1. orthorhombic barium hafnium titanium oxide (Ba3HfTi2O9) (space group Pmm2): HSE06 computed widest band gap in the vicinity of the Fermi level 3.667 eV, computed energy separation between the highest filled and lowest empty states 3.667 eV
2. rutile-type CaBr2, (001) slab, 6.6 Å thick: HSE06 E_vac − E_CBM 1.90 eV
3. YTaC2 (space group R-3m), (10-10) surface, 3.8 Å film: PET-OMAD-S (machine-learned potential) surface energy per unit area 2.76 J/m2
4. trigonal ordered Mg0.5Cd0.5Te (space group P3m1), (11-20) slab, 9.1 Å thick: LDA (remark: doubtful: it includes the strain energy of another functional's geometry) surface energy per unit area 0.41 J/m2
5. tetragonal tungsten tantalum oxide (WTaO4) (space group P-42_1m), (100) slab, 5.0 Å thick: PBE computed band gap 0.00 eV
6. orthorhombic HfTiGe2O8 (space group Immm), neutral point defect V_{O} (next to 2 Ge and 1 Ti), simulation box of 36 atoms: PBEsol computed energy separation between the highest filled and lowest empty states 0.465 eV
7. orthorhombic zinc chloride (ZnCl2) (space group Pna2_1): PBEsol unit-cell parameter a 6.376 Å, unit cell dimension b 7.758 Å, lattice parameter c 6.096 Å, ρ 3.002 g/cm³, ⟨dNN⟩ 2.263 Å, minimum interatomic distance 2.262 Å; vs experiment: a = 6.443, b = 7.693, c = 6.125 Å (X-ray diffraction, on the paper's own axes), density 2.98 g/cm³ (δ, calculated from lattice parameters)
8. tetragonal Ag-Cu-Sn compound AgCuSn (space group I4/mmm), (001) slab, 12.8 Å thick: PBE surface energy per unit area 0.43 J/m2
9. tetragonal Na-Pd compound NaPd3 (space group I4/mmm): PBEsol unit-cell parameter a 3.939 Å, lattice parameter c 7.909 Å, ρ 9.261 g/cm³, ⟨dNN⟩ 2.786 Å, minimum interatomic distance 2.786 Å
10. CsYHgS3 (space group Cmcm): MS2 computed band gap 2.47 eV
11. monoclinic cesium zinc mercury chloride (Cs4ZnHgCl8) (space group Pm): PBEsol excess enthalpy over a mechanical mixture of P21 Cs2HgCl4 and P21 Cs2ZnCl4 1.266 meV per atom
12. monoclinic BiSb3Se2Te4 (space group Cm), 2D form, thickness 1 layer: PBE+D3(BJ) cleaving energy 0.44 J/m2